Computed values

We ran r2SCAN on Cs$_2$AuAs (Cmcm) (under an applied pressure of 2 GPa) (remark: without LO-TO splitting) and found that its highest phonon wavenumber at q = 0 (without LO–TO splitting) is 213 cm-1.
When LiMg$_2$Ir$_3$Ni$_3$Ga$_3$ (Imm2) is calculated with BEEF-vdW, the atomic volume is 13.5 Å³/atom.
We ran r2SCAN on Au$_2$ZnSiTe$_4$ (I$\bar{4}$2m) and found that its atomic volume is 29.4 Å³/atom.
When Al$_3$NPAs (P3m1) (-0.5% (11$\bar{2}$0) biaxial strain) is calculated with r2SCAN, the strain energy per atom is 0.495 meV atom⁻¹ and the average in-plane stress (tensile positive) is -0.936 GPa.
In the lab, LaCo2P2 (I4/mmm) at ambient pressure shows a highest zone-centre phonon of 347.6 cm⁻¹ (single crystal, Raman). We ran MACE-MPA-0 (machine-learned potential) on ThCr2Si2-type LaCo2P2 (I4/mmm) (at 6 GPa) (remark: without LO-TO splitting) and found that its highest phonon wavenumber at q = 0 (without LO–TO splitting) is 352 cm-1.
When RuPt (P4/mmm) is calculated with MACE-MPA-0 (machine-learned potential) (remark: without LO-TO splitting), the highest phonon wavenumber at q = 0 (without LO–TO splitting) is 158 cm-1.
When Ca$_2$Li$_2$SeTeF$_2$ (P4mm) is calculated with HISS, the θ$_D$ from the mean sound velocity is 344.0 K.
We ran PET-OMat-S (machine-learned potential) on YLu$_3$Zr$_2$P$_6$ (Amm2) and found that its atomic volume is 20.4 Å³/atom.
When monoclinic MgWO$_4$ (shear strain of +3.38% between the [100] and [010] directions) is calculated with PET-OMat-S+D3(BJ) (machine-learned potential), the strain energy per atom is 2.585 meV atom⁻¹ and the τ is 2.201 GPa.
We ran optB88-vdW on MnCo (Pm$\bar{3}$m) and found that its atomic volume is 11.5 Å³/atom.
We ran LDA on PbCdSn$_2$Sb$_4$ (I$\bar{4}$) and found that its enthalpy of formation is 0.14 eV/atom.
We ran HSE06 on HgMg$_4$Se$_2$Te$_3$ (R3m) and found that its conduction-band effective mass is 0.15 m_0.